Compound	Space group	System	Method	Remark	Formation energy per atom [eV atom⁻¹]	experimental value
HfRu2TiN2	Pm	-	SevenNet-l3i5 (machine-learned potential)	-	-0.7	-
Co₄CuSb₃Sr₂	P4̄m2	-	PBEsol	-	-0.2	-
Cs₂F₂I₄Sn	I4/mmm	-	r2SCAN	-	-1.8	-
V4C2GaSn	P-6m2	-	LDA	doubtful: it includes the strain energy of another functional's geometry	-0.5	-
CuInO	P2₁/m	-	HSE06	doubtful: it includes the strain energy of another functional's geometry	-0.4	-
TaPt2Al5	I4/mmm	-	MACE-MPA-0 (machine-learned potential)	-	-0.6	-
Ni₂RhTa	P4/mmm	-	r2SCAN+rVV10	-	-0.4	-
C13H10N4Se5	C2	-	rVV10	-	0.1	-
PbS₃Sn₂	P3̄m1	-	LDA	-	-0.6	-
scandium monophosphide (ScP)	P6₃/mmc	input structure: wurtzite (B4)	SOGGA	-	-1.2	ScP (Fm-3m): formation enthalpy = -343 kJ/mol, or -1.78 eV/atom (298 K, Knudsen effusion at 1767-2209 K)
PbRb₂Se₄Sn₂	C2/m	-	LDA	doubtful: it includes the strain energy of another functional's geometry	-0.7	-
BaLi4Sb2	R-3m	-	PET-MAD-S 1.6 (machine-learned potential)	-	-0.9	-
Ba2Cu3P3	Immm	-	PBEsol	-	-0.6	-
Hg₃PbS₂Se₂	Cmm2	-	r2SCAN	-	-0.3	-
Nb₂ReSe₈W	P6̄m2	-	rev-vdW-DF2	-	-0.6	-
W3CAs	Cmcm	-	HSE06	-	0.2	-